DFT results

According to HSE06+D3, MgC2Se2O6F6 in R-3 has a calculated least direct gap of 6.39 eV, a calculated band gap with spin-orbit coupling of 6.39 eV, a density of 2.81 g/cm³ and an energy above competing phases of 436 meV/atom. At the HSE06 level, Mg$_3$In$_2$Se$_6$ in R3, rhombohedral shows a calculated least direct gap of 2.00 eV and a calculated band gap with spin-orbit coupling of 1.96 eV. According to r2SCAN, Mg$_6$TiO$_8$ in Fm-3m, cubic has a calculated least direct gap of 4.19 eV. At the r2SCAN+U level, Ca$_2$NiCoSi$_4$O$_{12}$ in C2, monoclinic shows a calculated least direct gap of 3.82 eV. According to HSE06, wurtzite ZnTe in P6$_3$mc, hexagonal has a calculated least direct gap of 2.26 eV and a calculated band gap with spin-orbit coupling of 1.95 eV. When ZnTe (P63mc) is measured, the band gap is 2.3 eV (nanostructure, micro-photoluminescence of single nanowires at room temperature). At the HSE06 level, olivine-type Cd$_2$GeO$_4$ shows a calculated least direct gap of 2.83 eV, a density of 6.21 g/cm³ and an energy above competing phases of -41 meV/atom. When it is measured, the density is 6.4 g/cm³ (olivine, direct density measurement). According to HSE06, CdCN2 in R-3m has a calculated least direct gap of 3.70 eV. At the HSE06+D3 level, AgCuCdGeSe$_4$ in I-4, tetragonal shows a calculated least direct gap of 0.95 eV, a calculated band gap with spin-orbit coupling of 0.86 eV, a density of 5.87 g/cm³ and an energy above competing phases of 12 meV/atom. At the HSE06 level, SrNb$_2$O$_6$ in Pnma, orthorhombic shows a calculated least direct gap of 4.44 eV. Measurements on SrNb2O6 (P21/c) find a band gap of 4.18 eV (powder, UV-vis diffuse reflectance absorption edge). At the HSE06 level, ZrWO5 in C2/c shows a calculated least direct gap of 4.13 eV, a calculated band gap with spin-orbit coupling of 4.08 eV, a density of 4.77 g/cm³ and an energy above competing phases of 86 meV/atom. According to r2SCANh, wurtzite-derived MnGeN$_2$ has a calculated least direct gap of 2.99 eV, a density of 5.45 g/cm³ and an energy above competing phases of -117 meV/atom. Experiment gives it a density of 5.15 g/cm³ (MgGeN2 type, orthorhombic, hydrostatic displacement in CCl4). At the HSE06 level, Sr$_2$P$_2$S$_6$ in P2$_1$/c, monoclinic shows a calculated least direct gap of 4.29 eV and a calculated band gap with spin-orbit coupling of 4.28 eV. According to HSE06, GeSe2 in Fdd2 has a calculated least direct gap of 2.53 eV. Experimentally, GeSe2 (P21/c) has a band gap of 2.5 eV (crystalline). At the HSE06 level, AgZnInTe$_3$ in Cm, monoclinic shows a calculated least direct gap of 0.97 eV and a calculated band gap with spin-orbit coupling of 0.81 eV. According to HSEsol, Ag$_2$CdSiS$_4$ in I-42m, tetragonal has a calculated least direct gap of 2.20 eV, a density of 4.65 g/cm³ and an energy above competing phases of 14 meV/atom. In the lab, Ag2CdSiS4 (Pmn21) shows a band gap of 2.56 eV (powder, diffuse reflectance). At the r2SCAN+rVV10 level, Ce$_4$Te$_3$S$_4$ in C2/m, monoclinic shows a calculated least direct gap of 0.62 eV.